Q: What does DFT-PBEsol give for CaSn₃O₄ (calcium tin oxide) in Cm (at 2 GPa)?
A: The calculated band gap is 1.0 eV.

Q: What does r2SCAN+rVV10 give for MgPbO2 in P4mm?
A: The calculated band gap is 2.0 eV.

Q: What does PBE+rVV10L give for HfRuCoNi intermetallic in F-43m (using the TiRuCoNi cell parameters)?
A: The calculated band gap is 0.0 eV.

Task: estimate the DFT-PBEsol result for ordered Mg₀.₆Zn₀.₄O in C2/m ([001] axis strained uniaxially by +1.5%).
Answer: calculated band gap 2.4 eV

Task: estimate the PBE+D3(BJ) result for alpha-cadmium diphosphide.
Answer: calculated band gap 1.4 eV
In experiments on CdP2 (P43212), the band gap is 2.02 eV (single crystal, 293 K).

Q: What does DFT-HSE06 give for a sheet of MoS2 (+4% biaxial strain in its plane)?
A: The calculated band gap is 1.4 eV.

Task: estimate the DFT-PBE result for HgBeS2 in P63mc.
Answer: calculated band gap 0.8 eV

Q: What does PBE+D3(BJ) give for ZrSnS₃Se in P3m1 (using the TiSnS₃Se cell parameters) (remark: doubtful: the gap is so narrow that the bands may be crossed or inverted)?
A: The calculated band gap is 0.0 eV.

Task: estimate the GW (G0W0@LDA) result for wurtzite boron arsenide.
Answer: calculated band gap 1.8 eV
Measurements on BAs (zincblende, F-43m) find a band gap of 1.82 eV.

Q: What does AM05 give for W3Mo5N8 in P-3m1?
A: The calculated band gap is 0.0 eV.

Q: What does DFT-PBE give for Co₂ZnO₃ (cobalt zinc oxide) in C2/m (spin-unpolarized)?
A: The calculated band gap is 0.0 eV.

Q: What does PBE+D3(BJ) give for SnPtSe₄ (tin platinum selenide) in P-3m1 (uniaxially strained by +1.5% along [11-20], zero transverse strain)?
A: The calculated band gap is 0.0 eV.

Task: estimate the DFT-HSE06 result for anatase hafnium oxide in I4₁/amd.
Answer: calculated band gap 6.1 eV
When HfO2 (phase not stated) is measured, the band gap is 5.8 eV (approximate).

Task: estimate the DFT-PBEsol result for BeZnSe₂ (beryllium zinc selenide) in P3m1.
Answer: calculated band gap 2.2 eV

Q: What does HSE06@PBE give for H4SnN2F2 in C2/m (+1.5% shear strain between [001] and [010])?
A: The calculated band gap is 4.6 eV.

Task: estimate the LDA (VWN) result for CoPdGe₂ (cobalt palladium germanide) in P2₁.
Answer: calculated band gap 0.0 eV